First-principles data

Crystal  Space group  System  Method  n(589 nm) with excitonic effects  expt.
orthorhombic Ca₂GeO₄ (calcium orthogermanate)  Ama2  -  HSE06+BSE  1.925  -
tetragonal AlInO₂  I4mm  -  HSE06+BSE  2.487  -
cubic Rb₄ClBr₃  Pm3̄m  [110] axis strained uniaxially by +2.4%  HSE06+BSE  1.757  -
rhombohedral Ba₂BiSbO₆  -  -  HSE06+BSE  2.451  -
monoclinic BaSiP₂O₈  C2/m  [010] axis strained uniaxially by -1%  HSE06+BSE  1.728  -
cubic calcium metasilicate perovskite  Pm3̄m  +3% (110) biaxial strain  HSE06+BSE  1.957  unstrained CaSiO3 (wollastonite, P-1): refractive index 1.632 (at 589 nm, single listed value)
Mg3ZnO4  P4/nmm  -0.75% biaxial strain in the (001) plane  HSE06+BSE  1.905  -
zinc-blende boron phosphide  -  [110] axis strained uniaxially by -2%  HSE06+BSE  3.220  unstrained BP (F-43m): refractive index 3
rhombohedral PbHfO₃ (lead hafnate)  R3c  -  HSE06+BSE  2.577  -
tetragonal YInSbAsO₈  I4̄m2  -  HSE06+BSE  2.029  -
hexagonal MgZnO₂  P6̄m2  under 8 GPa  HSE06+BSE  1.949  -
orthorhombic LaBiAl₂O₆  Imm2  -  HSE06+BSE  2.344  -
KInO2  P-3m1  -  HSE06+BSE  2.035  -
CaO (quicklime)  -  -2% (111) biaxial strain  HSE06+BSE  2.060  unstrained CaO (lime, cubic, Fm-3m): refractive index 1.837 (at 589 nm)
monoclinic K₂TlInO₄  P2/m  -  G0W0+BSE  2.150  -
orthorhombic zinc germanium nitride  -  [100] axis strained uniaxially by +2%  HSE06+BSE  2.472  ZnGeN2 (Pna21): refractive index 2.34 (film, at 632.8 nm, in the basal plane, TM guided mode, assumed to be n_y)
Ruddlesden-Popper Ba2ZrO4  I4/mmm  at 3 GPa  HSE06+BSE  2.172  -
rhombohedral perovskite LAO  -  [112̄0] axis strained uniaxially by +1%  HSE06+BSE  2.160  unstrained LaAlO3 (R-3c): refractive index 2 (at 1240 nm, spectroscopic ellipsometry)
YGa2AlN4  Pm  -  HSE06+BSE  2.537  -
monoclinic Ba₂BiTaO₆  -  -  HSE06+BSE  2.454  -
monoclinic NaLi₃Be₂Te₂S₂  Cm  -  HSE06+BSE  2.614  -
MgO  Fm-3m  -  HSE06+BSE  1.849  refractive index 1.74 (periclase, visible light)
orthorhombic Ra₃SrS₄  Cmmm  -  HSE06+BSE  2.371  -
SrAlInSnO6  R3  -  HSE06+BSE  1.948  -
SiGeN2O  P21  -  HSE06+BSE  1.999  -
hexagonal ScIn₂GaO₆  P6̄m2  -  HSE06+BSE  2.119  -
tetragonal Ba₂ScTaO₆  I4/m  at the lattice parameters of Sr₂ScTaO₆  HSE06+BSE  2.249  -
Na3Cl2Br  P-3m1  -  HSE06+BSE  1.821  -
rutile germania  P4₂/mnm  [001] axis strained uniaxially by +2%  G0W0+BSE  1.951  unstrained GeO2 (tetragonal, rutile, P42/mnm): refractive index 2.05
Mg6GeO8  Fm-3m  -3% biaxial strain in the (001) plane  HSE06+BSE  1.810  -
t-zirconium dioxide  -  [100] axis strained uniaxially by +1%  HSE06+BSE  2.339  ZrO2 (tetragonal, P42/nmc): refractive index 2.05 (film, visible region, approximate)
Ca2SSe  R-3m  -  HSE06+BSE  2.490  -